First-principles data

1. TaMn₃Li₂O₈ in R-3m, #166: PBE+U mean atomic volume 11.4 Å³ per atom
2. TaWSe₂Te₂ in P-6m2, #187, -0.8% axial strain in the [1-100] direction: optB86b-vdW mean atomic volume 23.5 Å³ per atom
3. ordered PbS₀.₇₅Se₀.₂₅ in R-3m, #166, -3% isotropic strain within the (0001) plane: PBE0 theoretical min. direct gap 1.060 eV
4. SnTi₂PbO₆ in Fm-3m, #225: DFT (PBEsol) (remark: without LO-TO splitting) maximum zone-center phonon frequency (no LO-TO splitting) 807 cm⁻¹
5. Zn₃Ba₂As₂O₂ in I4/mmm, #139: SevenNet-0 (machine-learned potential) (remark: without LO-TO splitting) maximum zone-center phonon frequency (no LO-TO splitting) 353 cm⁻¹
6. Sn₂AlN in P6₃/mmc, #194, in the unit cell of InSn₂N: DFT (PBE) ⟨dNN⟩ 2.671 Å, average distance from the Al site to its 12 nearest neighbors 3.428 Å
7. Sr2Cu3O4Br2 in I4/mmm, +0.5% uniaxial strain along [001]: SevenNet-l3i5 (machine-learned potential) mean atomic volume 19.2 Å³ per atom [measured: unstrained Sr2Cu3O4Br2 (I4/mmm): volume = 18.22 Å³/atom (diffraction)]
8. SnZnBr₆, freestanding sheet: PBE+D3(BJ) ionisation energy 6.80 eV
9. β-Zr₂N₂S, +0.75% [1-100]/[11-20] shear strain: DFT-LDA average electron effective mass 0.42 mₑ
10. ordered PtS₀.₅Te₀.₅, freestanding sheet: r2SCAN meta-GGA theoretical band-gap energy 0.00 eV
11. NbZrHf₂O₈ in Pmm2, #25, -1.5% axial strain in the [100] direction: DFT (PBE) mean atomic volume 11.2 Å³ per atom
12. HfSnO₄ in Cmmm, #65: HSE06 hybrid DFT theoretical min. direct gap 4.049 eV
13. Mo₂WS₆ in Cm, #8, under uniaxial strain of +1.5% in the [010] direction, other dimensions fixed: DFT-LDA theoretical min. direct gap 1.152 eV
14. GaP in P6₃mc, #186, P = 10 GPa: DFT (PBE) (remark: without LO-TO splitting) maximum zone-center phonon frequency (no LO-TO splitting) 405 cm⁻¹ [measured: GaP (F-43m) at ambient pressure: highest zone-centre phonon = 364.8 cm⁻¹ (far-infrared ellipsometry)]
15. C1b NiMnSb: MACE-MPA-0 (machine-learned potential) mean atomic volume 17.3 Å³ per atom [measured: volume = 17.16 Å³/atom (diffraction)]
16. Mo₂W₃HfN₆ in P-3m1, #164, +1% isotropic strain within the (0001) plane: DFT (PBEsol) strain perpendicular to the (0001) plane -0.599 %
17. CuIrF₈ in Imm2, #44: DFT (PBEsol) mean atomic volume 13.3 Å³ per atom
18. ordered Mg₀.₂₅Cd₀.₅Zn₀.₁₂₅Hg₀.₁₂₅Te in Imm2, #44, +1% isotropic strain within the (001) plane: CHGNet 0.3.0 (machine-learned potential) E_strained − E_unstrained 0.231 meV per atom, average in-plane normal stress (+ tensile, − compressive) 0.116 GPa
19. tetragonal LaC2 in I4/mmm: PET-OMAD-S (machine-learned potential) lowest Γ-point phonon frequency excluding acoustic modes (imaginary reported as negative) 174.2 cm⁻¹
20. Al₂NP in R3m, #160, +2% isotropic strain within the (11-20) plane: DFT-LDA theoretical band-gap energy 0.00 eV
21. SnSb in P4/mmm, #123: PET-OMAD-S (machine-learned potential) E_f -0.03 eV atom⁻¹
22. TiO₂ in P6₂22, #180, -1% isotropic strain within the (10-10) plane: Buckingham (force field) mean atomic volume 21.3 Å³ per atom [measured: unstrained TiO2 (P42/mnm): volume = 10.39 Å³/atom (diffraction)]
23. stannite CdCu₂SiTe₄ in I-42m, #121: DFT (PBEsol) mean atomic volume 27.4 Å³ per atom
24. MoLi₃I₆ in Fm-3m, #225, P = 15 GPa: WC mean density of states in a window of roughly ±0.2 eV centred on EF 0.523 states/eV per atom